Hg₂Rh [I4/mmm] by anisotropic Eliashberg theory in PBEsol => superconducting temperature by anisotropic Eliashberg theory 0.0 K
MoTi₂ [P-3m1] by anisotropic Eliashberg theory in PBEsol => superconducting temperature by anisotropic Eliashberg theory 9.3 K
MoTi₂GeC₂ [P6₃/mmc] by anisotropic Eliashberg theory in PBEsol => superconducting temperature by anisotropic Eliashberg theory 4.9 K
Zn2Al [P63/mmc] by anisotropic Eliashberg theory in PBEsol => superconducting temperature by anisotropic Eliashberg theory 0.3 K
A15 Mo3Al [Pm-3n] by anisotropic Eliashberg theory in PBEsol => superconducting temperature by anisotropic Eliashberg theory 0.0 K [experimental value: superconducting temperature = 0.58 K]
LiC [Cmcm] by anisotropic Eliashberg theory in PBEsol => superconducting temperature by anisotropic Eliashberg theory 10.2 K
Zr₄CN₃ [Pm-3m] by anisotropic Eliashberg theory in PBEsol => superconducting temperature by anisotropic Eliashberg theory 4.1 K
CuTe2 [Pa-3] by anisotropic Eliashberg theory in PBEsol => superconducting temperature by anisotropic Eliashberg theory 1.1 K [experimental value: superconducting temperature = 1.3 K (roughly, by transport and specific heat, on a single crystal)]
Sc2Tc3Ru [R-3m] by anisotropic Eliashberg theory in PBEsol => superconducting temperature by anisotropic Eliashberg theory 9.5 K
BiPbRh₂ [P-6m2] by anisotropic Eliashberg theory in PBEsol => superconducting temperature by anisotropic Eliashberg theory 0.1 K
Pb₄In₃ [R-3m] by anisotropic Eliashberg theory in PBEsol => superconducting temperature by anisotropic Eliashberg theory 3.8 K
antiperovskite InTi₃C [Pm-3m] by anisotropic Eliashberg theory in PBEsol => superconducting temperature by anisotropic Eliashberg theory 0.0 K
TaYC₂ [R-3m] by anisotropic Eliashberg theory in PBEsol => superconducting temperature by anisotropic Eliashberg theory 0.0 K
Li₇B₂ [P-3m1] by anisotropic Eliashberg theory in PBEsol => superconducting temperature by anisotropic Eliashberg theory 26.4 K
Na2B3C3 [P-62m] by anisotropic Eliashberg theory in PBEsol => superconducting temperature by anisotropic Eliashberg theory 67.3 K
ScAgHg2 [Fm-3m] by anisotropic Eliashberg theory in PBEsol => superconducting temperature by anisotropic Eliashberg theory 0.5 K
AcLa₄ [R-3m] by anisotropic Eliashberg theory in PBEsol => superconducting temperature by anisotropic Eliashberg theory 12.5 K
LaGeSi [I-4m2] by anisotropic Eliashberg theory in PBEsol => superconducting temperature by anisotropic Eliashberg theory 4.4 K
GaPtSr₂ [R3m] by anisotropic Eliashberg theory in PBEsol => superconducting temperature by anisotropic Eliashberg theory 0.3 K
Zr₂YAs₃ [P-3m1] by anisotropic Eliashberg theory in PBEsol => superconducting temperature by anisotropic Eliashberg theory 0.5 K
BaAuSi [P213] by anisotropic Eliashberg theory in PBEsol => superconducting temperature by anisotropic Eliashberg theory 0.0 K
InRu₂Y₂ [P4/mbm] by anisotropic Eliashberg theory in PBEsol => superconducting temperature by anisotropic Eliashberg theory 4.0 K
Pt₂Pd [P6₃/mmc] by anisotropic Eliashberg theory in PBEsol => superconducting temperature by anisotropic Eliashberg theory 0.6 K
PbPt₅Ge [P4/mmm] by anisotropic Eliashberg theory in PBEsol => superconducting temperature by anisotropic Eliashberg theory 0.0 K
B1 thorium monoselenide by anisotropic Eliashberg theory in PBEsol => superconducting temperature by anisotropic Eliashberg theory 0.0 K [experimental value: superconducting temperature = 1.72 K]
LuGe₃ [Cmcm] by anisotropic Eliashberg theory in PBEsol => superconducting temperature by anisotropic Eliashberg theory 1.4 K
CuNaAs [P4/nmm] by anisotropic Eliashberg theory in PBEsol => superconducting temperature by anisotropic Eliashberg theory 0.0 K
RhIrAl2 [Fm-3m] by anisotropic Eliashberg theory in PBEsol => superconducting temperature by anisotropic Eliashberg theory 0.0 K
CdNb₂ [Fmmm] by anisotropic Eliashberg theory in PBEsol => superconducting temperature by anisotropic Eliashberg theory 4.5 K
RhLaSbO [P4/nmm] by anisotropic Eliashberg theory in PBEsol => superconducting temperature by anisotropic Eliashberg theory 0.2 K
Nb₅Zr₂ [I4/mmm] by anisotropic Eliashberg theory in PBEsol => superconducting temperature by anisotropic Eliashberg theory 14.9 K
BiPbHgTa [P4/nmm] by anisotropic Eliashberg theory in PBEsol => superconducting temperature by anisotropic Eliashberg theory 3.7 K